Simulation summary

When GaAlPAs [No. 156] (+1.5% biaxial strain in the (0001) plane) is calculated with PBEsol+D3(BJ), the harmonic average of the effective mass of holes over crystal directions is 0.212 m_e, the elastic strain energy is 5.190 meV atom⁻¹ and the average in-plane stress (tensile positive) is 2.638 GPa.
When SnF4 [No. 15] is calculated with HSE06+D3, the calculated direct band gap is 5.472 eV.
We ran mBEEF on AgInSn [No. 12] (-2% uniaxial strain along [001]) and found that its density of states N(E) averaged over approximately EF ± 0.2 eV is 0.445 states/eV per atom.
When In3AlNAs3 [No. 156] is calculated with HSE06, the calculated bandgap is 0.00 eV.
We ran r²SCAN on YScO3 [Pnma] (remark: doubtful: two programs disagree under PBEsol) and found that its extinction coefficient at 193 nm is 1.000.
We ran WC on BaLaMn2S5 [No. 123] and found that its density of states N(E) averaged over approximately EF ± 0.2 eV is 0.368 states/eV per atom, its degree of spin polarisation around EF is -6.75 %, its largest single-site spin moment (m_max) is 3.590 Bohr magnetons, its MAE per atom (> 0 for easy axis) is 0.013 meV atom⁻¹, its E_MCA/V (easy axis positive) is 0.094 MJ/m³ and its orbital magnetic moment of the most magnetic element is 0.008 Bohr magnetons.
When C3H5N9 [P-1] (+3% biaxial strain in the (001) plane) is calculated with HSE06+D3, the cell volume per atom is 10.2 Å^3/atom. In experiments on unstrained C3H5N9 (P-1), the volume is 9.92 Å³/atom (150 K, diffraction).
When Zn2SiO4-V [No. 74] (-1.2% biaxial strain in the (100) plane) is calculated with PET-MAD-S 1.6 (machine-learned potential), the elastic strain energy is 2.730 meV atom⁻¹ and the average in-plane stress (tensile positive) is -3.785 GPa.